PBEsol run on CaPd₂Ge₂ (I4/mmm, No. 139) finished: length of lattice vector a = 4.277 Å, unit cell dimension c = 10.07 Å, density = 7.178 g/cm^3, average nearest-neighbor distance = 2.644 Å; vs measured: a = 4.322, c = 9.967 Å (ThCr2Si2-type tetragonal, 300 K, powder XRD)
revTPSS run on Cd5S3Se2 (R3m), +3% biaxial strain in the (0001) plane finished: electron band mass = 0.10 m_e
WC+SOC run on ordered Ta₀.₅Nb₀.₅C (P4/mmm, No. 123) finished: near-Fermi-level density of states (DOS, window half-width ≈ 0.2 eV) = 0.341 states/eV per atom, mean Fermi velocity ⟨vF⟩ = 8.454 10⁵ m/s
r2SCAN+D3(BJ) run on ordered Mg₀.₁₂₅Zn₀.₈₇₅O (Pm, No. 6), +0.8% uniaxial strain along [010] finished: calculated min. direct gap = 1.408 eV
PW91 run on TiSi (Cmmm, No. 65) finished: mean atomic volume = 14.8 Å³ per atom
r2SCAN run on cubic BaTiO3 (Pm-3m) (remark: doubtful: it includes the strain energy of another functional's geometry) finished: total energy with respect to the P4mm structure = 4.16 meV atom⁻¹
SCAN run on ordered CoGe₀.₂₅Si₀.₇₅ (R3, No. 146), +0.75% biaxial strain in the (0001) plane finished: calculated electronic band gap = 0.00 eV
PBEsol run on BaMn₂Sb₂ (I4/mmm, No. 139) finished: net magnetic moment μ = 0.00 μB/atom
mBJ run on Ba₂HgB₂O₆ (R3̄m, No. 166), at 7.5 GPa finished: electron band mass = 0.50 m_e
PBE run on Ta₅CN₄ (R3̄m, No. 166) finished: calculated electronic band gap = 0.00 eV
PBE+D3(BJ) run on ordered AlSe₀.₅S₀.₅ (P3̄m1, No. 164) finished: lowest optical phonon frequency at Γ (imaginary shown as negative) = 23.81 cm-1, ⟨ε∞⟩ = 6.362, directionally averaged long-wavelength refractive index = 2.522, birefringence Δn (ne − no) = -0.333
MEAM (force field) run on Pt₅Ni₃ (Cmm2, No. 35), -1% biaxial strain in the (100) plane finished: mean atomic volume = 13.5 Å³ per atom
PBEsol run on HfSnSO (P3m1, No. 156) finished: formation energy = -1.53 eV atom⁻¹
PBEsol run on AuCuSn₂ (P3̄m1, No. 164) finished: near-Fermi-level density of states (DOS, window half-width ≈ 0.2 eV) = 0.326 states/eV per atom, mean Fermi velocity ⟨vF⟩ = 11.46 10⁵ m/s
Stillinger-Weber (force field) run on CdZnSe2 (P3m1), at 6 GPa finished: lowest optical phonon frequency at Γ (imaginary shown as negative) = 85.25 cm-1
LDA run on cubic perovskite GeTiO₃ finished: lowest optical phonon frequency at Γ (imaginary shown as negative) = -245.0 cm-1, ⟨ε∞⟩ = 9.689, directionally averaged long-wavelength refractive index = 3.113, birefringence Δn (ne − no) = 0.000
HSE06@PBE run on In4TeSeS2 (P3m1) finished: calculated electronic band gap = 0.69 eV
HSE06 run on Sc₂AlN₃ (Immm, No. 71) finished: calculated min. direct gap = 2.879 eV
HSE03 run on ZrVS4 (P-6m2), +0.5% biaxial strain in the (0001) plane finished: largest local magnetic moment (spin contribution) = 1.200 μB
r2SCAN+rVV10 run on Ca₂SrP₂O₈ (R3̄m, No. 166), +3.6% uniaxial strain along [0001], other dimensions held finished: calculated min. direct gap = 6.001 eV
PBE+D3(BJ) run on VPtTe4 (P2/m), +3% biaxial strain in the (100) plane, other dimensions held finished: average nearest-neighbor distance = 2.722 Å, shortest Te nearest-neighbour distance = 2.699 Å, longest center-to-vertex distance in the Te coordination polyhedron = 2.756 Å
MACE-MPA-0 (machine-learned potential) run on HfNiGe (F4̄3m, No. 216) finished: lowest optical phonon frequency at Γ (imaginary shown as negative) = 178.6 cm-1
LDA run on Cs₄WTeO₆ (P3, No. 143) finished: G_VRH = 5.47 GPa, VRH-averaged elastic modulus E = 15.35 GPa, C11 = 43.26 GPa, C12 = 23.44 GPa, C13 = 17.72 GPa
TPSS run on Hf₂SiO (R3̄m, No. 166) (remark: doubtful) finished: near-Fermi-level density of states (DOS, window half-width ≈ 0.2 eV) = 0.236 states/eV per atom
optB86b-vdW run on SnZr₂CGe₂ (P3m1, No. 156) finished: near-Fermi-level density of states (DOS, window half-width ≈ 0.2 eV) = 0.576 states/eV per atom
EAM (force field) run on NiFe (P4mm, No. 99) finished: mean atomic volume = 10.5 Å³ per atom; vs measured: NiFe (P4/mmm): volume 11.49 Å³/atom (diffraction)
PBE run on Tl₂As₂HfS₆ (P3̄, No. 147) finished: ε(0) = 22.4
r2SCAN run on CsCl-type RbBr (Pm-3m), +0.75% uniaxial strain along [110] finished: strain energy = 0.116 meV atom⁻¹, uniaxial stress (+ tensile, − compressive) = 0.165 GPa
LDA run on RbNaPb2I6 (P4/mmm) finished: density = 4.594 g/cm^3, average nearest-neighbor distance = 3.322 Å, length of lattice vector a = 6.145 Å, unit cell dimension c = 12.29 Å, I-site bond length averaged over the 2 nearest neighbours = 3.073 Å
r2SCAN run on NbWTe₄, freestanding sheet finished: lowest optical phonon frequency at Γ (imaginary shown as negative) = 71.63 cm-1
PBEsol run on CdCoO₂ (R3̄m, No. 166), +3.6% biaxial strain in the (0001) plane, other dimensions held (remark: doubtful: the average over energy may be far from the value at the Fermi level itself, and can even change the other way) finished: near-Fermi-level density of states (DOS, window half-width ≈ 0.2 eV) = 1.113 states/eV per atom
PBE run on KBiNb₂O₆ (P4/mmm, No. 123) finished: mean atomic volume = 13.3 Å³ per atom